Simulation summary

calcite-type InBO3 [No. 167] by LDA → calculated electronic band gap 2.80 eV; vs experimental value: band gap 5.3 eV (calcite type, powder)
Sc5BiSe4 [No. 71], (010) surface, 8.3 Å thick film by SevenNet-0 (machine-learned potential) → surface energy σ 0.36 J/m^2
FeCo2Pt5Ni2 [No. 123], (110) surface, 5.7 Å thick film by GGA-PBEsol → net magnetic moment μ 1.05 μB/atom
B2 NiAl [No. 221], Ti_Ni center, 1 in every 16 substituted by LAK → DOS within ~0.4 eV of E_F 0.467 states/eV per atom, degree of spin polarisation around E_F -11.79 %, net spin magnetization integrated over the cell 3.196 Bohr magnetons, maximum site-projected spin moment 1.044 Bohr magnetons
ScSbSe2Te [No. 1], Pb_Sb center (next to 6 Se), 1 in every 6 substituted by rVV10 → unit cell dimension a 4.047 angstrom, b-axis length 7.196 angstrom, c lattice constant 10.05 angstrom, average distance from the impurity site to the 6 nearest atoms 3.037 angstrom, change in cell volume per atom -0.033 %
Rb2CuCl2Br2 [No. 64], (110) surface, 9.8 Å thick film by HSE06 → ionization potential 6.71 eV
SrRuRhSi2 [I-4m2], (100) surface, 8.3 Å film by LDA (remark: doubtful: it includes the strain energy of another functional's geometry) → surface energy σ 2.03 J/m^2
CoO2, Ru substituting for Co in a sheet, 1 in 12 by HSE06 (remark: doubtful: it includes the strain energy of another functional's geometry) → substitution energy E_sub -0.01 eV
Na3Ca2BiO6 [No. 70], (001) surface, 14.9 Å thick film by HSE06 → ⟨d_NN⟩ 2.219 angstrom, slab thickness between the outermost nuclei 13.13 angstrom, shortest interatomic distance d_min 2.076 angstrom
Zr3TiFe2As3 [Amm2] by GGA-PBEsol → net magnetic moment μ 0.30 μB/atom
HgZn2S3 [No. 156] by r²SCAN → calculated electronic band gap 1.10 eV
RbScCr2O8 [C2/m], neutral H interstitial, 48-atom cell, from the pure elements by GGA-PBEsol → E_form -0.16 eV
SrCaMnSe3 [Cmcm], Cl substituting for Se (6-fold site), 1 in 18 by r2SCAN+rVV10 (remark: not the ground state) → net spin magnetization integrated over the cell 29 Bohr magnetons, maximum site-projected spin moment 4.273 Bohr magnetons
Ba2Sn3O8 [No. 12] by LDA (remark: doubtful: it includes the strain energy of another functional's geometry) → E_form -2.47 eV per atom
WMoSe2Te2 [No. 8] by evGW0@PBEsol → calculated E_g (direct) 1.321 eV
Mg2Pt4AlSi3 [P-4m2], neutral Al-on-Mg antisite, 40-atom cell, from the pure elements by LDA (remark: doubtful: it includes the strain energy of another functional's geometry) → E_form 1.04 eV
Mg2Ge2Sb3As [No. 5] by HSE06 → calculated electronic band gap 1.00 eV
WRu2Ni [P4/mmm] by HSE06 → DOS within ~0.4 eV of E_F 0.387 states/eV per atom
Ni2In3 [No. 164], Mo_Ni center, 1 in every 12 substituted by r²SCAN → unit cell dimension a 4.417 angstrom, c lattice constant 5.320 angstrom, average distance from the impurity site to the 11 nearest atoms 2.800 angstrom, change in cell volume per atom 2.166 %
Ba3Ti2MnO9 [No. 164] by PBEsol+DMFT → maximum long-time d-shell magnetic moment in the paramagnetic phase 2.965 Bohr magnetons, largest instantaneous d-shell moment m_inst 3.173 Bohr magnetons
RuAl2 [No. 70] by HSE06 → calculated electronic band gap 0.59 eV; vs experimental value: band gap 0.3 eV (polycrystal, 95% dense, Arrhenius fit of resistivity above 500 K)
SrPdPO5 [No. 15], V_O (q = 0) center (site 3 of 3), pure-element reservoirs, 32-atom supercell by rMS-RPBEl (remark: doubtful: it includes the strain energy of another functional's geometry) → E_form 3.12 eV
Cs2InBr4Cl [No. 107] by TPSS (remark: doubtful: it includes the strain energy of another functional's geometry) → excess enthalpy over a mechanical mixture of I4mm Cs2InCl5 and I4mm Cs2InBr5 0.986 meV/atom
InAlTe3 [No. 9], (010) surface, 6.4 Å thick film by HSE06 → surface energy σ 0.29 J/m^2